DFT-r2SCAN run on Ba2LaS3 (P-3m1) finished: formation energy = -2.4 eV/atom
r2SCAN-L run on SiIn (Cm), using the SiSn cell parameters (remark: doubtful) finished: density of states within about 0.2 eV of the Fermi level = 0.396 states/eV per atom
DFT-PBEsol run on potassium magnesium cadmium arsenide (K2MgCdAs2) (P-4m2) finished: mean electron effective mass = 0.09 m_e
DFT-r2SCAN run on SrCoIn2 intermetallic (Cmcm) finished: volume = 23 Å³/atom
r2SCAN+SOC run on Pt3Sn4 (C2/m) finished: density of states within about 0.4 eV of the Fermi level = 0.324 states/eV per atom
DFT-HSE06 run on AlB2As2Sb (Imm2), using the GaB2As2Sb cell parameters finished: density of states within about 0.2 eV of the Fermi level = 0.032 states/eV per atom
DFT-r2SCAN run on HfPt intermetallic (P4/nmm) finished: density = 16.42 g/cm³, mean distance to the nearest neighbour = 2.720 Å, lattice constant a = 3.564 Å, lattice constant c = 5.946 Å, mean distance from the Pt site to its 14 nearest neighbours = 3.110 Å
DFT-r2SCAN run on Ru2CuAl3 (P3m1) finished: volume = 14 Å³/atom
RS-DDH run on rhombohedral BaTiO3 (R3m), +3% equibiaxial strain in (10-10), other strain components zero finished: calculated band gap = 4.4 eV; vs measured: unstrained BaTiO3 (P4mm): band gap 3.2 eV
DFT-r2SCAN run on bronze-phase TiO2, under uniaxial strain of +1% in the [001] direction finished: static dielectric constant = 29; vs measured: unstrained TiO2 (phase not stated): static permittivity 100 (typical value)
LC-ωPBE run on GaAlN2 (P3m1), +1.2% biaxial strain in the (10-10) plane finished: calculated band gap = 9.4 eV
DFT-PBEsol run on La4Ru4SiGe3 (I4mm) finished: bulk modulus = 79 GPa
OFR2 run on calcium niobium oxide (CaNbO3) (I4/mcm) finished: formation energy = -2.9 eV/atom
DFT (LDA) run on Rb2K3AuO2Te (Pmm2) (remark: doubtful: it includes the strain energy of another functional's geometry) finished: formation energy = -1.1 eV/atom
r2SCAN+SOC run on ZnAg intermetallic (I41/amd) finished: density of states within about 0.2 eV of the Fermi level = 0.170 states/eV per atom, mean Fermi velocity = 13.43 10⁵ m/s
DFT-HSE06 run on Ca5Mg intermetallic (P-62m) (remark: doubtful: it includes the strain energy of another functional's geometry) finished: formation energy = 0.0 eV/atom
DFT-HSE06 run on lead platinum oxide (PbPtO4) (P2/m) (remark: doubtful) finished: calculated smallest direct gap = 1.753 eV
HLE17 run on Al2B3N5 (Imm2) finished: calculated band gap = 4.3 eV
DFT-r2SCAN run on Ge3Si2C3 (Fmm2) finished: lattice constant a = 6.695 Å, lattice constant b = 6.782 Å, lattice constant c = 9.426 Å, density = 4.813 g/cm³, mean distance to the nearest neighbour = 1.993 Å
DFT-PBEsol run on tin tantalum niobium oxide (SnTaNbO6) (Cm) finished: mean electron effective mass = 0.97 m_e
SevenNet-l3i5 (machine-learned potential) run on Cs2KRbAu2P2 (Pm) (remark: without LO-TO splitting) finished: highest zone-center phonon frequency = 295 cm-1
DFT-PBEsol run on InSiO3 (P-31m) finished: mean electron effective mass = 0.31 m_e
PET-OMAD-S (machine-learned potential) run on BaSr2Zn3O6 (C2), at 6 GPa finished: volume = 15 Å³/atom
rev-vdW-DF2 run on silver thallium sulfide (AgTlS) (P4/nmm) finished: bulk modulus = 36 GPa
DFT (LDA) run on cesium molybdenum fluoride (Cs2MoF5) (P4/mmm) (remark: not the ground state) finished: largest spin moment on one atom = 1.960 μB
DFT-PBEsol run on strontium zinc copper germanide (SrZnCuGe2) (I-4m2) finished: phonon-limited resistivity at 300 K = 16 μΩ cm
DFT-PBEsol run on HfPd2Ni (I4/mmm) finished: volume = 15 Å³/atom
DFT-HSE06 run on Ag2ScGaSSe3 (P1) finished: highest zone-centre vibration of the computed cell = 348.3 cm⁻¹, energy of mixing from Ag2Ga2SSe3 and Ag2Sc2SSe3 in the C2 structure = 7.491 meV/atom
DFT-PBEsol run on SrRuO4F (C2/m), using the CaRuO4F cell parameters finished: density of states within about 0.4 eV of the Fermi level = 0.491 states/eV per atom, spin polarisation near the Fermi level = 48.55 %, largest spin moment on one atom = 0.405 μB
r2SCAN+D3(BJ)-ATM run on Ta3NbN4O4 (P1) finished: mean electronic relative permittivity = 8.293, long-wavelength refractive index (mean over directions) = 2.880
DFT-PBEsol run on Pb2SnS2Te (P-3m1) finished: lowest optical phonon at the zone centre (negative if imaginary) = 17.57 cm⁻¹
r2SCAN+D3(BJ) run on rubidium barium tantalum oxide (RbBa2TaO5) (Immm) finished: formation energy = -3.0 eV/atom